SevenNet-0 (machine-learned potential) predicts that MnFe4Pt3 [No. 6] (-2% (001) biaxial strain) has a volume of 12.7 Å³/atom.
r2SCAN+rVV10 gives C12H12N2O2 [P-1] (at 3 GPa) a volume of 7.8 Å³/atom.
r2SCAN meta-GGA predicts that Hf7Rh6 [No. 166] has a volume of 17.6 Å³/atom.
SevenNet-0 (machine-learned potential) gives Zr2Sc4FeAs2 [No. 38] (remark: doubtful: it relaxed to a cell whose proportions differ from the given one's by over 8%) a volume of 19.4 Å³/atom.
DFT (PBEsol) gives TiMo2Si3C6 [No. 156] a volume of 11.5 Å³/atom.
HSE06 hybrid DFT predicts that AlHf2NbO8 [No. 119] has a volume of 11.9 Å³/atom.
DFT (PBEsol) gives ScZr4In [No. 65] a volume of 22.0 Å³/atom.
vdW-DF predicts that anti-ThCr2Si2-type La2BiO2 has a volume of 25.1 Å³/atom.
r2SCAN meta-GGA gives tantala (Ta2O5) [No. 55] (+1% uniaxial deformation along [100]) a volume of 17.4 Å³/atom. Measurements on unstrained Ta2O5 (Pmmm) find a volume of 12.73 Å³/atom (diffraction).
DFT (PBEsol) predicts that scandium(III) telluride (Sc2Te3) [No. 70] has a volume of 28.6 Å³/atom. In experiments on it, the volume is 29.41 Å³/atom (298 K, diffraction).
r2SCAN+D3(BJ) predicts that gold trichloride (AuCl3) [No. 14] (at 2 GPa) has a volume of 23.3 Å³/atom. Experimentally, AuCl3 (P21/c) at ambient pressure has a volume of 26.81 Å³/atom (diffraction).
vdW-DF2 gives Ba6Pd5O15 [No. 155] a volume of 16.7 Å³/atom.
r2SCAN meta-GGA gives In3Ga2AsSb4 [No. 160] (+1% (0001) biaxial strain) a volume of 31.8 Å³/atom.
DFT (PBEsol) predicts that W2Ta3C5 [R-3m] has a volume of 10.7 Å³/atom.
rev-vdW-DF2 gives Hf2WS2Se4 [P3m1] (+2.4% uniaxial strain along [1-100]) a volume of 23.3 Å³/atom.
DFT (PBEsol) predicts that Cu2HgSiSeTe3 [Cc] has a volume of 26.3 Å³/atom.